Ge [Im-3m], at 0.5 GPa by WC => total density of states (TDOS) at EF 0.492 states/eV per atom, mean Fermi velocity ⟨vF⟩ 16.18 10⁵ m/s, elastic stiffness c11 57.81 GPa, elastic stiffness c12 85.96 GPa, elastic stiffness c44 21.07 GPa
Ni₂Ag₃Cu₂Ga [Pmmm] by r²SCAN => total density of states (TDOS) at EF 0.283 states/eV per atom
CdIn₂SiO₄ [P3̄m1] by r²SCAN+rVV10 (remark: doubtful) => total density of states (TDOS) at EF 0.200 states/eV per atom
Pt5NiGe2Si2 [Cm], -3% biaxial strain in the (001) plane by GGA-PBEsol => total density of states (TDOS) at EF 0.314 states/eV per atom
Al₂PBi [R3̄m] by revPBE+D3(BJ) => total density of states (TDOS) at EF 0.384 states/eV per atom, mean Fermi velocity ⟨vF⟩ 10.48 10⁵ m/s
InGaAsSb [R3m], (101̄0) biaxial strain, ε = +1% by GGA-PBEsol => total density of states (TDOS) at EF 0.105 states/eV per atom, strain energy per atom 1.587 meV per atom, avg. in-plane stress (+ = tension) 0.877 GPa
FeNbSe4 [Cm], +1% biaxial strain in the (100) plane by PBE+D3(BJ) => total density of states (TDOS) at EF 0.315 states/eV per atom, strain energy per atom 2.014 meV per atom, avg. in-plane stress (+ = tension) 1.637 GPa
FeB (iron monoboride) [Pnma] by LAK => total density of states (TDOS) at EF 0.465 states/eV per atom, degree of spin polarisation around EF -48.21 %, maximum site-projected spin moment 2.251 Bohr magnetons; vs measured: ordered moment = 1.1 μB (for Fe, 4 K, magnetisation)
ZrC (zirconium carbide) [P6₃/mmc], P = 15 GPa by r²SCAN+rVV10+SOC => total density of states (TDOS) at EF 0.137 states/eV per atom
TaSnSe₄ [P2/m], +4.5% strain along [001], no Poisson relaxation by r²SCAN => total density of states (TDOS) at EF 0.468 states/eV per atom
BaPbO2S [P4/mmm], at 10 GPa by GGA-PBE => total density of states (TDOS) at EF 0.239 states/eV per atom
NiAs-type PtSn, uniaxially strained by -2% along [112̄0] by r²SCAN => total density of states (TDOS) at EF 0.364 states/eV per atom, mean Fermi velocity ⟨vF⟩ 10.22 10⁵ m/s